DFT results

Task: estimate the r²SCAN+rVV10 shifted to the HSE06 gap result for rock-salt thallium chloride.
Answer: refractive index at long wavelengths 2.09, electronic permittivity 4.37, refractive index at 589 nm 2.19, Abbe number 14, onset of direct absorption at 1 per μm 3.04 eV and calculated onset above band gap 0.02 eV
In experiments on TlCl (Pm-3m), the refractive index is 2.247 (at 589 nm) and the electronic permittivity is 4.76 (293 K).

Q: What does r²SCAN+U+rVV10 shifted to the HSE06 gap give for Cl6MnSrTl (P-3)?
A: The refractive index at long wavelengths is 1.97, the electronic permittivity is 3.86, the refractive index at 589 nm is 1.79, the birefringence at long wavelengths is 0.002, the birefringence at 589 nm is 0.267 and the onset of direct absorption at 1 per μm is 1.75 eV.

Q: What does r²SCAN shifted to the HSE06 gap give for K2O7Rb2V2 (C2/m)?
A: The refractive index at long wavelengths is 1.76, the electronic permittivity is 3.09, the refractive index at 589 nm is 1.79, the birefringence at long wavelengths is 0.105, the birefringence at 589 nm is 0.110 and the Abbe number is 30.

Task: estimate the r²SCAN shifted to the HSE06 gap result for Cu3(PO4)2·H2O (C2/c).
Answer: refractive index at long wavelengths 1.79, electronic permittivity 3.19, refractive index at 589 nm 1.83, birefringence at long wavelengths 0.114, birefringence at 589 nm 0.133 and Abbe number 23

Task: estimate the r²SCAN shifted to the HSE06 gap result for CuMo3Na4O12 (P-1).
Answer: refractive index at long wavelengths 1.82, electronic permittivity 3.33, refractive index at 589 nm 1.86, birefringence at long wavelengths 0.037, birefringence at 589 nm 0.040 and Abbe number 37

Q: What does r²SCAN+rVV10 shifted to the HSE06 gap give for RuOF2 (Pca21)?
A: The refractive index at long wavelengths is 2.63, the electronic permittivity is 6.90, the refractive index at 589 nm is 3.19, the birefringence at long wavelengths is 0.069, the birefringence at 589 nm is 0.272 and the onset of direct absorption at 1 per μm is 2.32 eV.

Task: estimate the r²SCAN+U+rVV10 shifted to the HSE06 gap result for MnSO4·4H2O (P21/c).
Answer: refractive index at long wavelengths 1.54, electronic permittivity 2.38, refractive index at 589 nm 1.55, birefringence at long wavelengths 0.014, birefringence at 589 nm 0.014 and Abbe number 79
In experiments on MnSO4·4H2O (P21/c), the refractive index is 1.518 (at 589 nm, anisotropic crystal).

Task: estimate the r²SCAN+U shifted to the HSE06 gap result for KLiMnO2 (C2/m).
Answer: refractive index at long wavelengths 1.79, electronic permittivity 3.21, refractive index at 589 nm 1.83, birefringence at long wavelengths 0.023, birefringence at 589 nm 0.026 and Abbe number 25

Task: estimate the r²SCAN shifted to the HSE06 gap result for CO3Tl (R-3).
Answer: refractive index at long wavelengths 1.89, electronic permittivity 3.56, refractive index at 589 nm 1.94, birefringence at long wavelengths 0.207, birefringence at 589 nm 0.232 and Abbe number 20

Task: estimate the r²SCAN shifted to the HSE06 gap result for AlPSi (R3m).
Answer: refractive index at long wavelengths 2.97, electronic permittivity 8.82, refractive index at 589 nm 3.27, birefringence at long wavelengths 0.064, birefringence at 589 nm 0.068 and onset of direct absorption at 1 per μm 2.63 eV

Task: estimate the r²SCAN+rVV10 shifted to the HSE06 gap result for Cd4KP2Sb (R-3m).
Answer: refractive index at long wavelengths 3.52, electronic permittivity 12.4, refractive index at 589 nm 3.79, birefringence at long wavelengths 0.469, birefringence at 589 nm 0.169 and onset of direct absorption at 1 per μm 1.36 eV

Q: What does r²SCAN+rVV10 shifted to the HSE06 gap give for (H3O)Sc(H5O2)F5·2H2O (Pc)?
A: The refractive index at long wavelengths is 1.41, the electronic permittivity is 2.00, the refractive index at 589 nm is 1.42, the birefringence at long wavelengths is 0.024, the birefringence at 589 nm is 0.025 and the Abbe number is 93.

Q: What does r²SCAN+rVV10 shifted to the HSE06 gap give for C15H18ClNO4S (P2_1)?
A: The refractive index at long wavelengths is 1.68, the electronic permittivity is 2.81, the refractive index at 589 nm is 1.70, the birefringence at long wavelengths is 0.141, the birefringence at 589 nm is 0.160 and the Abbe number is 34.

Task: estimate the r²SCAN shifted to the HSE06 gap result for barium zincate (Pna2_1).
Answer: refractive index at long wavelengths 1.91, electronic permittivity 3.66, refractive index at 589 nm 1.96, birefringence at long wavelengths 0.070, birefringence at 589 nm 0.080 and Abbe number 28

Q: What does r²SCAN shifted to the HSE06 gap give for BC2F2LiO4 (Cmcm)?
A: The refractive index at long wavelengths is 1.50, the electronic permittivity is 2.24, the refractive index at 589 nm is 1.51, the birefringence at long wavelengths is 0.271, the birefringence at 589 nm is 0.289 and the Abbe number is 59.

Task: estimate the r²SCAN shifted to the HSE06 gap result for Ga3Rb2 (I4/mmm).
Answer: refractive index at long wavelengths 3.93, electronic permittivity 15.4, refractive index at 589 nm 4.75, birefringence at long wavelengths 0.415, birefringence at 589 nm 0.236 and onset of direct absorption at 1 per μm 0.87 eV